Calculated properties

hybrid DFT (HSE06) predicts that brucite magnesium dihydroxide [P-3m1, #164] has a theoretical VBM–CBM gap of 6.5 eV.
hybrid DFT (HSE06) predicts that HfGeO4 [I41/amd] has a theoretical VBM–CBM gap of 6.2 eV.
DFT (r2SCAN) predicts that HeTi2Ni2Al10 [I4/mmm, #139] has a theoretical VBM–CBM gap of 0.0 eV.
DFT (r2SCAN) gives PtMgGe [Pnma, #62] a theoretical VBM–CBM gap of 0.0 eV.
hybrid DFT (HSE06) predicts that double perovskite UZnBa2O6 has a theoretical VBM–CBM gap of 3.6 eV.
hybrid DFT (HSE06) gives Ca2O2Cl2 [C2/m, #12] a theoretical VBM–CBM gap of 5.6 eV.
r2SCAN+rVV10 gives Cu4CsAs2 [P63/mmc, #194] a theoretical VBM–CBM gap of 0.0 eV.
DFT (PBE) gives Pt2CsSi [R-3m, #166] a theoretical VBM–CBM gap of 0.0 eV.
hybrid DFT (HSE06) predicts that SnPbRbTe2Cl [Pmn21, #31] has a theoretical VBM–CBM gap of 1.0 eV.
Experiment gives CuGaS2 (I-42d) a band gap of 2.43 eV. hybrid DFT (HSE06) predicts that chalcopyrite copper gallium disulfide has a theoretical VBM–CBM gap of 2.2 eV.
HSE06+D3 predicts that CsSbO3 [R-3, #148] has a theoretical VBM–CBM gap of 4.6 eV.
DD-r2SCANH with spin-orbit coupling gives ordered Hg0.5Cd0.5O [R-3m, #166] a theoretical VBM–CBM gap of 2.5 eV.
Experiment gives CdSiAs2 (I-42d) a band gap of 1.55 eV (chalcopyrite). hybrid DFT (HSE06) predicts that chalcopyrite CdSiAs2 [I-42d] has a theoretical VBM–CBM gap of 1.4 eV.
DFT (PBE) gives IrLaSr [F-43m, #216] a theoretical VBM–CBM gap of 0.0 eV.
HSE06+D3 gives BiLi2K4Sb [Pmma, #51] a theoretical VBM–CBM gap of 1.0 eV.
When Li3PO4 (Pnma) is measured, the optical gap is 8.16 eV (single crystal, 293 K, optical absorption edge at K = 100 cm-1). hybrid DFT (HSE06) gives β-trilithium phosphate [Pmn21, #31] a theoretical VBM–CBM gap of 8.0 eV.
r2SCAN+rVV10 gives PdPb2Br6 [P21/c, #14] a theoretical VBM–CBM gap of 0.9 eV.
When CuNdO2 (R-3m) is measured, the optical gap is 3.14 eV (powder). hybrid DFT (HSE06) gives delafossite-type CuNdO2 (remark: 4f levels left out) a theoretical VBM–CBM gap of 3.8 eV.
DFT (r2SCAN) predicts that Ta2Ba5O10 [C2/m, #12] has a theoretical VBM–CBM gap of 3.2 eV.
DFT (r2SCAN) gives PtRh2Mg4 [I4/mmm, #139] a theoretical VBM–CBM gap of 0.0 eV.
DD-r2SCANH with spin-orbit coupling predicts that Na2SnO2 [C2/m] has a theoretical VBM–CBM gap of 3.2 eV.
hybrid DFT (HSE06) predicts that rock-salt BaTe [Fm-3m] has a theoretical VBM–CBM gap of 2.3 eV.
DFT (r2SCAN) gives NaCsCO3 [C2221, #20] a theoretical VBM–CBM gap of 4.2 eV.
hybrid DFT (HSE06) predicts that Th3N2S2F2 [I4mm, #107] has a theoretical VBM–CBM gap of 0.8 eV.
hybrid DFT (HSE06) gives PbSnF8 [P4/mmm] a theoretical VBM–CBM gap of 4.2 eV.
hybrid DFT (HSE06) gives Al4RaLiO6N [P63mc, #186] a theoretical VBM–CBM gap of 6.3 eV.
DFT (r2SCAN) gives ReWAlO8 [P3m1, #156] a theoretical VBM–CBM gap of 3.5 eV.
hybrid DFT (HSE06) gives PdCeP [P63/mmc, #194] a theoretical VBM–CBM gap of 0.0 eV.
hybrid DFT (HSE06) gives hexagonal GaYO3 [P63cm, #185] a theoretical VBM–CBM gap of 4.7 eV.
r2SCAN+rVV10 predicts that CsLiRu2As2 [P4mm] has a theoretical VBM–CBM gap of 0.0 eV.
DFT (r2SCAN) predicts that Co2CeGe2 [I4/mmm, #139] (no spin) has a theoretical VBM–CBM gap of 0.0 eV.
DFT (r2SCAN) gives sodium lanthanum sulfide [C2, #5] a theoretical VBM–CBM gap of 2.7 eV.